DFT results

Crystal & Symmetry & System & Functional & Result & measured \\
\hline
Ag3AsS3 & R3c & - & HSE06 & cell volume per atom 22.7 Å^3/atom & volume 20.85 Å³/atom (63 K, diffraction) \\
karrooite (Ti2MgO5) & - & - & r2SCAN & aa component of the lattice thermal conductivity tensor at 300 K (BTE with r2SCAN force constants) 10.89 W m⁻¹ K⁻¹; r2SCAN lattice thermal conductivity κ_L in the b direction at 300 K from the phonon Boltzmann equation 9.31 W m⁻¹ K⁻¹; r2SCAN BTE lattice thermal conductivity along c at 300 K 9.70 W m⁻¹ K⁻¹; Λ_50 at 300 K (phonon BTE, r2SCAN) 67.6 nm; r2SCAN-BTE orientationally averaged lattice thermal conductivity at 300 K in the isotopically pure limit 10.01 W m⁻¹ K⁻¹; four-phonon (4ph) share of scattering among the phonons responsible for heat transport at 300 K from the Peierls–Boltzmann equation in r2SCAN 7.0 % & - \\
MoVO5 & P4/n & temperature: 300, mass of: Mo, mass: 300.0 & Boltzmann equation in r2SCAN+U+rVV10, with Mo's mass set to 300 & average frequency-normalised phonon broadening at 300 K from Boltzmann transport in r2SCAN+U with a modified mass for one element 1.93 %; fraction of κ_L due to wave-like tunneling at 300 K from the r2SCAN+U Boltzmann transport equation with one element's atomic mass altered 5.67 %; four-phonon scattering fraction for heat-carrying phonons at 300 K (BTE, r2SCAN+U, one element's mass changed) 7.1 %; phonon mean free path at 50% cumulative lattice thermal conductivity at 300 K (BTE, r2SCAN+U, one element's mass changed) 39.6 nm & - \\
In6Se7 & P2_1/m & - & HSE06 & calculated E_g 0.31 eV & band gap 0.73 eV (300 K, microtransmittance) \\